Calculated properties

At the r²SCAN level, chalcopyrite CuAlSe2 [I-42d] shows a lattice constant a of 5.595 Å and a lattice constant c of 11.05 Å. Measurements on CuAlSe2 (I-42d) find a = 5.602 Å (chalcopyrite). According to r²SCAN, Pb$_3$S$_2$Se [C2/c] has a lattice constant a of 7.396 Å, a lattice constant b of 12.83 Å, a lattice constant c of 7.401 Å, a density of 7.670 g/cm³, a mean distance to the nearest neighbour of 2.984 Å and a β of the conventional cell of 109.5 °. According to r²SCAN, a Te-on-Sb substitution in Cu$_3$SbSe$_4$ [I$\bar{4}$2m] (1/4 substitution) has a lattice constant a of 5.673 Å, a lattice constant c of 11.32 Å, a mean distance from the doped site to its 4 nearest neighbours of 2.712 Å and a change in volume per atom of 0.526 %. At the PBEsol level, SnZrO$_3$ [P4mm] shows a lattice constant a of 4.066 Å, a lattice constant c of 4.309 Å, a density of 6.013 g/cm³ and a mean distance to the nearest neighbour of 2.097 Å. According to r²SCAN, ordered In$_{0.2}$Al$_{0.8}$Sb [I$\bar{4}$m2] has a lattice constant a of 4.421 Å and a lattice constant c of 31.24 Å. At the r²SCAN level, a Mn-on-Nb substitution in beta-niobium hemicarbide (1/18 substitution) shows a lattice constant a of 5.405 Å, a lattice constant c of 4.935 Å, a mean distance from the doped site to its 3 nearest neighbours of 2.107 Å and a change in volume per atom of -1.164 %. At the r²SCAN level, Ti$_3$Nb$_3$Ge$_4$ [C2] shows a lattice constant a of 9.607 Å, a lattice constant b of 9.664 Å and a lattice constant c of 3.512 Å. According to r²SCAN, NaAuSe$_2$ [P2$_1$/c] has a lattice constant a of 7.007 Å, a lattice constant b of 8.466 Å and a lattice constant c of 6.780 Å. Measurements on it find a = 6.991, c = 6.724 Å (single crystal, 296 K, single-crystal X-ray diffraction, on the paper's own axes). According to HSE06, LaScO3 [P21/m] has a lattice constant a of 6.137 Å, a lattice constant b of 3.995 Å, a lattice constant c of 6.774 Å, a density of 4.845 g/cm³, a mean distance to the nearest neighbour of 2.085 Å and a β of the conventional cell of 106.9 °. As measured, LaScO3 (perovskite, Pnma) has a density of 5.786 g/cm³ (from unit-cell volume). According to HSE06, CdZn$_5$Te$_6$ [R3] has a lattice constant a of 7.599 Å and a lattice constant c of 21.60 Å. According to PBEsol, Ga$_7$AlAsSb$_7$ [R3m] has a lattice constant a of 4.289 Å and a lattice constant c of 84.00 Å. According to r²SCAN, a W-on-Co substitution in CsCl-type cobalt monosilicide (6.25% W doping) has a lattice constant a of 2.783 Å, a mean distance from the doped site to its 8 nearest neighbours of 2.471 Å and a change in volume per atom of 2.204 %. According to r²SCAN, a Si-on-Ga substitution in ordered Ga$_{0.5}$Al$_{0.5}$Sb [Pca2$_1$] (1/8 substitution) has a lattice constant a of 7.534 Å, a lattice constant b of 7.545 Å, a lattice constant c of 7.538 Å, a mean distance from the doped site to its 4 nearest neighbours of 2.681 Å and a change in volume per atom of 0.097 %. At the r2SCAN+D3(BJ) level, TiS$_2$I$_2$ [C2/m] shows a lattice constant a of 7.104 Å, a lattice constant b of 11.81 Å, a lattice constant c of 7.347 Å, a density of 4.210 g/cm³, a mean distance to the nearest neighbour of 2.434 Å and a β of the conventional cell of 110.6 °. At the r²SCAN level, Sc$_5$Al$_3$ [P4/mmm] shows a lattice constant a of 3.126 Å, a lattice constant c of 16.98 Å, a density of 3.059 g/cm³, a mean distance to the nearest neighbour of 2.973 Å and a shortest distance between two atoms of 2.968 Å. According to rVV10, a Ge-on-Se substitution (site 4 of 4) in niobium(IV) selenide (NbSe$_2$) [P$\bar{6}$m2] (1/24 substitution) has a lattice constant a of 3.492 Å, a lattice constant c of 25.44 Å, a mean distance from the doped site to its 3 nearest neighbours of 3.029 Å and a change in volume per atom of -1.046 %. At the r²SCAN level, Ti$_5$Pt [Cmmm] shows a lattice constant a of 4.363 Å, a lattice constant b of 13.77 Å, a lattice constant c of 3.281 Å, a density of 7.321 g/cm³, a mean distance to the nearest neighbour of 2.728 Å and a mean distance from Ti to its 14 nearest neighbours of 2.963 Å. According to r²SCAN, MgY$_2$Rh$_4$P$_3$ [C222] has a lattice constant a of 5.541 Å, a lattice constant b of 5.542 Å and a lattice constant c of 10.66 Å. At the r²SCAN level, Ag$_3$P$_{11}$ [Cm] shows a lattice constant a of 13.05 Å, a lattice constant b of 7.590 Å and a lattice constant c of 6.634 Å. At the r2SCAN+D3(BJ) level, a Bi-on-Se substitution (site 3 of 3) in WMoSSe$_3$ [P2/m] (1/12 substitution) shows a lattice constant a of 5.664 Å, a lattice constant b of 3.273 Å, a lattice constant c of 13.12 Å, a mean distance from the doped site to its 3 nearest neighbours of 2.858 Å and a change in volume per atom of 2.081 %. According to r²SCAN, Ag2SnAsSe4 [P1] has a lattice constant a of 4.149 Å, a lattice constant b of 6.861 Å and a lattice constant c of 6.959 Å. At the r²SCAN level, CuIn$_3$ [P2$_1$/m] shows a lattice constant a of 4.260 Å, a lattice constant b of 7.881 Å, a lattice constant c of 5.445 Å, a density of 7.841 g/cm³, a mean distance to the nearest neighbour of 2.757 Å and a β of the conventional cell of 109.0 °. At the r²SCAN level, Te substituting for As (site 1 of 2) in Ga5As3Se3 [Pmm2] (1 in 12) shows a lattice constant a of 3.997 Å, a lattice constant b of 11.89 Å, a lattice constant c of 5.691 Å, a mean distance from the doped site to its 4 nearest neighbours of 2.691 Å and a change in volume per atom of 2.240 %. At the r²SCAN level, Pd$_3$Ni$_3$Ge$_2$Si [P$\bar{6}$2m] shows a lattice constant a of 6.211 Å, a lattice constant c of 3.515 Å, a density of 9.455 g/cm³, a mean distance to the nearest neighbour of 2.381 Å and a shortest distance between two atoms of 2.330 Å. According to r²SCAN, CaPd$_2$Zn$_2$ [I4/mmm] has a lattice constant a of 4.142 Å and a lattice constant c of 21.56 Å. At the PBEsol level, a W-on-Cr substitution in barium chromate(V) (Ba$_3$Cr$_2$O$_8$) [R$\bar{3}$m] (1/4 substitution) shows a lattice constant a of 5.763 Å, a lattice constant c of 21.24 Å, a mean distance from the doped site to its 4 nearest neighbours of 1.779 Å and a change in volume per atom of 2.926 %. At the r²SCAN level, Ir$_2$Pt [P$\bar{3}$m1] shows a lattice constant a of 2.743 Å, a lattice constant c of 6.707 Å, a density of 22.02 g/cm³, a mean distance to the nearest neighbour of 2.690 Å and a shortest distance between two atoms of 2.663 Å. According to r²SCAN, In substituting for Ga in Pd5GaP [P4/mmm] (1 in 4) has a lattice constant a of 3.910 Å, a lattice constant c of 6.843 Å, a mean distance from the doped site to its 12 nearest neighbours of 2.824 Å and a change in volume per atom of 1.310 %. At the PBEsol level, Ge$_3$STe$_2$ [P1] shows a lattice constant a of 4.046 Å, a lattice constant b of 6.951 Å and a lattice constant c of 11.06 Å. According to PBEsol, a Zn-on-Cu substitution in Ag$_3$CuCo$_2$Sn$_2$ [R$\bar{3}$m] (1/4 substitution) has a lattice constant a of 4.402 Å, a lattice constant c of 21.98 Å, a mean distance from the doped site to its 8 nearest neighbours of 2.625 Å and a change in volume per atom of 0.552 %. At the r²SCAN level, Pd$_4$Au$_3$ [C2/m] shows a lattice constant a of 4.882 Å, a lattice constant b of 19.98 Å, a lattice constant c of 2.823 Å, a density of 15.02 g/cm³, a mean distance to the nearest neighbour of 2.813 Å and a mean distance from Au to its 12 nearest neighbours of 2.834 Å. According to r²SCAN, ordered In$_{0.4}$Ga$_{0.6}$Sb [F222] has a lattice constant a of 6.291 Å, a lattice constant b of 6.292 Å and a lattice constant c of 31.64 Å.